Computed values

* hcp Lu: WC average volume per atom 27.5 Å³/atom [measured: volume 29.69 Å³/atom (diffraction)]
* L12 Ir3Zr [Pm-3m, no. 221]: r²SCAN+rVV10 average volume per atom 15.4 Å³/atom [measured: volume 15.29 Å³/atom (diffraction)]